{"formula": "Mg3Zn3S2Se3Te", "sg": "Pm", "xc": "MACE-MPA-0 (machine-learned potential)", "G_VRH [GPa]": 19.15, "aggregate Young's modulus Y (VRH) [GPa]": 50.81, "maximum zone-centre phonon frequency ω_max of the modelled cell [cm-1]": 308.3, "enthalpy of mixing ΔH_mix from the Pm end members Zn6S2Se3Te and Mg6S2Se3Te [meV/atom]": 15.30, "ν (Hill average)": 0.327, "longitudinal sound velocity vl (polycrystalline) [km s⁻¹]": 4.406}
{"formula": "HgZnSeTe", "sg": "P3m1", "xc": "LDA", "G_VRH [GPa]": 13.63, "aggregate Young's modulus Y (VRH) [GPa]": 37.72, "elastic stiffness constant C11 [GPa]": 67.23, "elastic stiffness constant C12 [GPa]": 45.39, "elastic stiffness constant C13 [GPa]": 41.37, "elastic stiffness constant C33 [GPa]": 100.4}
{"formula": "NaCl-type SrSe", "xc": "PBE", "G_VRH [GPa]": 27.92, "aggregate Young's modulus Y (VRH) [GPa]": 68.38, "elastic stiffness constant C11 [GPa]": 93.03, "elastic stiffness constant C12 [GPa]": 15.49, "elastic stiffness constant C44 [GPa]": 22.36, "ν (Hill average)": 0.224}
{"formula": "cubic vacancy-ordered double perovskite Rb2SnI6", "xc": "PET-OMat-S (machine-learned potential)", "G_VRH [GPa]": 3.35, "aggregate Young's modulus Y (VRH) [GPa]": 8.73, "elastic stiffness constant C11 [GPa]": 10.16, "elastic stiffness constant C12 [GPa]": 6.03, "elastic stiffness constant C44 [GPa]": 4.63, "ν (Hill average)": 0.303}
{"formula": "InAl5N6", "sg": "Cm", "xc": "PBEsol", "G_VRH [GPa]": 102.7, "aggregate Young's modulus Y (VRH) [GPa]": 260.6}
{"formula": "Cd4HgS5", "sg": "R3m", "xc": "Stillinger-Weber (force field)", "G_VRH [GPa]": 37.59, "aggregate Young's modulus Y (VRH) [GPa]": 93.94, "elastic stiffness constant C11 [GPa]": 115.8, "elastic stiffness constant C12 [GPa]": 37.18, "elastic stiffness constant C13 [GPa]": 34.14, "elastic stiffness constant C33 [GPa]": 120.0}
{"formula": "ScNbGa2Sb2", "sg": "Amm2", "xc": "MACE-MPA-0 (machine-learned potential)", "G_VRH [GPa]": 44.17, "aggregate Young's modulus Y (VRH) [GPa]": 114.1}
{"formula": "TiWMoNi", "sg": "F-43m", "xc": "SevenNet-0 (machine-learned potential)", "G_VRH [GPa]": 47.06, "aggregate Young's modulus Y (VRH) [GPa]": 131.8, "elastic stiffness constant C11 [GPa]": 254.8, "elastic stiffness constant C12 [GPa]": 202.8, "elastic stiffness constant C44 [GPa]": 70.00, "ν (Hill average)": 0.400}
{"formula": "PtNiSn2", "sg": "Pnnm", "xc": "SevenNet-l3i5 (machine-learned potential)", "G_VRH [GPa]": 28.63, "aggregate Young's modulus Y (VRH) [GPa]": 79.46}
{"formula": "InGa3O6", "sg": "R3", "xc": "r²SCAN", "G_VRH [GPa]": 89.33, "aggregate Young's modulus Y (VRH) [GPa]": 234.9, "elastic stiffness constant C11 [GPa]": 373.9, "elastic stiffness constant C12 [GPa]": 178.0, "elastic stiffness constant C13 [GPa]": 125.5, "elastic stiffness constant C33 [GPa]": 316.9}
{"formula": "Zr6Co4GeSi5", "sg": "Cm", "xc": "MACE-MPA-0 (machine-learned potential)", "G_VRH [GPa]": 86.09, "aggregate Young's modulus Y (VRH) [GPa]": 218.4, "ν (Hill average)": 0.269}
{"formula": "PuNi3-type ThFe3", "sg": "R-3m", "xc": "SevenNet-0 (machine-learned potential)", "G_VRH [GPa]": 25.49, "aggregate Young's modulus Y (VRH) [GPa]": 70.95, "elastic stiffness constant C11 [GPa]": 146.7, "elastic stiffness constant C12 [GPa]": 95.45, "elastic stiffness constant C13 [GPa]": 88.19, "elastic stiffness constant C33 [GPa]": 146.1}
{"formula": "In2Ga2As3N", "sg": "Pm", "xc": "PET-MAD-S 1.6 (machine-learned potential)", "G_VRH [GPa]": 34.17, "aggregate Young's modulus Y (VRH) [GPa]": 88.40, "maximum zone-centre phonon frequency ω_max of the modelled cell [cm-1]": 539.6, "enthalpy of mixing ΔH_mix from the Pmc21 end members InGaN2 and InGaAs2 [meV/atom]": 123.8}
{"formula": "WMoS3O", "sg": "Amm2", "xc": "PET-MAD-S 1.6 (machine-learned potential)", "G_VRH [GPa]": 78.51, "aggregate Young's modulus Y (VRH) [GPa]": 205.4, "maximum zone-centre phonon frequency ω_max of the modelled cell [cm-1]": 547.9, "ν (Hill average)": 0.308, "longitudinal sound velocity vl (polycrystalline) [km s⁻¹]": 6.506, "aggregate shear-wave velocity VS [km s⁻¹]": 3.425}
{"formula": "InAlO3", "sg": "Cm", "xc": "SevenNet-0 (machine-learned potential)", "G_VRH [GPa]": 35.70, "aggregate Young's modulus Y (VRH) [GPa]": 95.32, "maximum zone-centre phonon frequency ω_max of the modelled cell [cm-1]": 698.2, "ν (Hill average)": 0.335, "longitudinal sound velocity vl (polycrystalline) [km s⁻¹]": 5.197, "aggregate shear-wave velocity VS [km s⁻¹]": 2.589}
{"formula": "Al4GeO8", "sg": "C2/m", "xc": "SevenNet-l3i5 (machine-learned potential)", "G_VRH [GPa]": 93.48, "aggregate Young's modulus Y (VRH) [GPa]": 236.7, "ν (Hill average)": 0.266, "longitudinal sound velocity vl (polycrystalline) [km s⁻¹]": 8.715, "aggregate shear-wave velocity VS [km s⁻¹]": 4.921, "Debye temperature from elastic constants [K]": 751.2}
{"formula": "BaCuZnAs2", "sg": "I-4m2", "xc": "PET-OMat-S (machine-learned potential)", "G_VRH [GPa]": 19.99, "aggregate Young's modulus Y (VRH) [GPa]": 52.92, "elastic stiffness constant C11 [GPa]": 94.42, "elastic stiffness constant C12 [GPa]": 27.55, "elastic stiffness constant C13 [GPa]": 41.66, "elastic stiffness constant C33 [GPa]": 52.54}
{"formula": "Sc2NbVAl4Sb4", "sg": "C222", "xc": "PET-OMat-S (machine-learned potential)", "G_VRH [GPa]": 47.23, "aggregate Young's modulus Y (VRH) [GPa]": 119.1, "maximum zone-centre phonon frequency ω_max of the modelled cell [cm-1]": 337.5, "enthalpy of mixing ΔH_mix from the F222 end members ScVAl2Sb2 and ScNbAl2Sb2 [meV/atom]": -1.038}
{"formula": "ZB GaAs", "lab value": "shear modulus 48.7 GPa, Young's modulus 123 GPa, C11 119 GPa (300 K), C12 54.8 GPa, C44 59.6 GPa (zincblende), Poisson's ratio 0.244 (isotropic average of measured elastic constants)", "xc": "PET-OMAD-S (machine-learned potential)", "G_VRH [GPa]": 37.50, "aggregate Young's modulus Y (VRH) [GPa]": 94.01, "elastic stiffness constant C11 [GPa]": 96.94, "elastic stiffness constant C12 [GPa]": 46.80, "elastic stiffness constant C44 [GPa]": 49.13, "ν (Hill average)": 0.253}
{"formula": "ScBi2FeO6", "sg": "R3", "xc": "SevenNet-0 (machine-learned potential)", "remark": "not the ground state", "G_VRH [GPa]": 39.77, "aggregate Young's modulus Y (VRH) [GPa]": 102.2, "elastic stiffness constant C11 [GPa]": 161.4, "elastic stiffness constant C12 [GPa]": 78.69, "elastic stiffness constant C13 [GPa]": 36.22, "elastic stiffness constant C33 [GPa]": 113.3}
{"formula": "Zn4SeS3", "sg": "P-43m", "xc": "MACE-MPA-0 (machine-learned potential)", "G_VRH [GPa]": 29.72, "aggregate Young's modulus Y (VRH) [GPa]": 77.70, "elastic stiffness constant C11 [GPa]": 89.49, "elastic stiffness constant C12 [GPa]": 55.94, "elastic stiffness constant C44 [GPa]": 43.58, "ν (Hill average)": 0.307}
{"formula": "IrCuAl4", "sg": "I422", "xc": "PET-MAD-S 1.6 (machine-learned potential)", "G_VRH [GPa]": 31.50, "aggregate Young's modulus Y (VRH) [GPa]": 87.14, "elastic stiffness constant C11 [GPa]": 163.3, "elastic stiffness constant C12 [GPa]": 137.5, "elastic stiffness constant C13 [GPa]": 71.77, "elastic stiffness constant C33 [GPa]": 228.0}
{"formula": "Sb3As4P", "sg": "R3m", "xc": "MACE-MPA-0 (machine-learned potential)", "remark": "doubtful: it relaxed to a cell whose proportions differ from the given one's by over 8%", "G_VRH [GPa]": 15.64, "aggregate Young's modulus Y (VRH) [GPa]": 41.41, "elastic stiffness constant C11 [GPa]": 85.46, "elastic stiffness constant C12 [GPa]": 29.33, "elastic stiffness constant C13 [GPa]": 32.17, "elastic stiffness constant C33 [GPa]": 35.06}
{"formula": "Mg2SiGeO6", "sg": "Cm", "xc": "MACE-MPA-0+D3(BJ) (machine-learned potential)", "G_VRH [GPa]": 57.63, "aggregate Young's modulus Y (VRH) [GPa]": 154.3, "maximum zone-centre phonon frequency ω_max of the modelled cell [cm-1]": 909.0, "enthalpy of mixing ΔH_mix from the C2/m end members MgSiO3 and MgGeO3 [meV/atom]": 9.184, "ν (Hill average)": 0.339, "longitudinal sound velocity vl (polycrystalline) [km s⁻¹]": 7.498}